DFT results

## In2HgS4 in Fd-3m
r2SCAN+D3 results
volume: 23 Å³ per atom
measured: volume 22.57 Å³/atom (diffraction)

## RDP (RbH2PO4) in I-42d
vdW-DF3-opt2 results
volume: 13 Å³ per atom
measured: RbH2PO4 (Fdd2): volume 13.04 Å³/atom (diffraction)

## BaNaP3O9 in P212121
HSEsol results
volume: 14 Å³ per atom
measured: volume 14.02 Å³/atom (diffraction)

## B2S3-I
DFT (r2SCAN) results
volume: 21 Å³ per atom
measured: volume 20.04 Å³/atom (diffraction)

## CrP4 in C2/c
HSE06+D3 results
volume: 15 Å³ per atom

## Nb5Si3 in I4/mcm
rev-vdW-DF2 results
volume: 16 Å³ per atom
measured: volume 16.03 Å³/atom (diffraction)

## rock salt LaS in Fm-3m
revTPSS results
volume: 25 Å³ per atom
measured: volume 25.08 Å³/atom (diffraction)

## natisite-type TiLi2GeO5
revPBE results
volume: 12 Å³ per atom

## AgTlTe2 in I-4m2
DFT-PBEsol results
volume: 28 Å³ per atom
measured: volume 29.23 Å³/atom (diffraction)

## chalcopyrite AlCuSe2
PBE0 results
volume: 22 Å³ per atom
measured: volume 21.54 Å³/atom (diffraction)

## wolframite-type MgWO4 in P2/c
revPBE results
volume: 12 Å³ per atom
measured: volume 10.98 Å³/atom (diffraction)

## tetragonal Heusler SnFeRh2
vdW-DF2 results
volume: 17 Å³ per atom

## orthorhombic W3Al2O12
revPBE results
volume: 16 Å³ per atom

## delafossite CuGaO2 in R-3m
r2SCAN0 results
volume: 11 Å³ per atom
measured: volume 11.32 Å³/atom (diffraction)

## CsErZnSe3 in Cmcm
DFT-PBE results
volume: 31 Å³ per atom
measured: volume 29.45 Å³/atom (153 K, diffraction)

## C15 Cr2Nb in Fd-3m
AM05 results
volume: 13 Å³ per atom
measured: volume 14.13 Å³/atom (diffraction)